crystal & space group & case & theory & remark & result & measured \\
\hline
Ta2VW3 & Cmmm & - & PBEsol & - & density of electronic states g(E) within roughly 0.2 eV on either side of the Fermi level 0.757 states/eV per atom & - \\
Si2CGe(11-20) slab & P3m1 & 8.6 Å film & PBEsol & - & density of electronic states g(E) within roughly 0.2 eV on either side of the Fermi level 0.180 states/eV per atom & - \\
Co2NiSi6(110) slab & Immm & 9.2 Å film & LDA & doubtful & density of electronic states g(E) within roughly 0.2 eV on either side of the Fermi level 0.359 states/eV per atom & - \\
NbSSe & R3m & sheet, 2 layers & MS2 & - & density of electronic states g(E) within roughly 0.2 eV on either side of the Fermi level 0.875 states/eV per atom & - \\
VMo3(010) slab & Cmmm & 6.6 Å film & PBE & - & density of electronic states g(E) within roughly 0.2 eV on either side of the Fermi level 1.086 states/eV per atom & - \\
ZrTiSi2 & Pmn21 & - & PBEsol & - & density of electronic states g(E) within roughly 0.2 eV on either side of the Fermi level 0.296 states/eV per atom & - \\
NbW(100) slab & Cmmm & 9.6 Å film & PBE & - & density of electronic states g(E) within roughly 0.2 eV on either side of the Fermi level 1.230 states/eV per atom & - \\
WGe2(110) slab & I4/mmm & 9.4 Å film & LDA & - & density of electronic states g(E) within roughly 0.2 eV on either side of the Fermi level 0.647 states/eV per atom & - \\
MgHg2 & I4/mmm & (110) surface, 5.5 Å film & PBE & - & density of electronic states g(E) within roughly 0.2 eV on either side of the Fermi level 0.399 states/eV per atom & - \\
RuIr2NiAl4 & R-3m & (10-10) surface, 6.0 Å film & PBEsol & - & density of electronic states g(E) within roughly 0.2 eV on either side of the Fermi level 0.465 states/eV per atom & - \\
B1 LuS(001) slab & - & 10.6 Å film & r²SCAN+D3(BJ)+SOC & - & density of electronic states g(E) within roughly 0.2 eV on either side of the Fermi level 0.451 states/eV per atom & - \\
HfCd & P4/nmm & - & PBE & - & density of electronic states g(E) within roughly 0.2 eV on either side of the Fermi level 0.567 states/eV per atom & - \\
L12 NbZn3(111) slab & - & 4.5 Å film & r2SCAN & - & density of electronic states g(E) within roughly 0.2 eV on either side of the Fermi level 0.813 states/eV per atom & - \\
MnBi & P63/mmc & - & PBEsol & - & density of electronic states g(E) within roughly 0.2 eV on either side of the Fermi level 0.493 states/eV per atom; Fermi velocity averaged over the Fermi surface 5.664 10⁵ m/s; spin polarization ratio near the Fermi energy 6.13 %; maximum site-projected spin moment 3.287 Bohr magnetons & ordered moment = 4.18 μB (for Mn, 10 K, neutron powder diffraction) \\
TiGeSi & F222 & (110) surface, 4.2 Å film & PBEsol & - & density of electronic states g(E) within roughly 0.2 eV on either side of the Fermi level 0.509 states/eV per atom & - \\
L12-ordered Au3Cu(111) slab & - & 6.9 Å film & WC & doubtful & density of electronic states g(E) within roughly 0.2 eV on either side of the Fermi level 0.440 states/eV per atom & - \\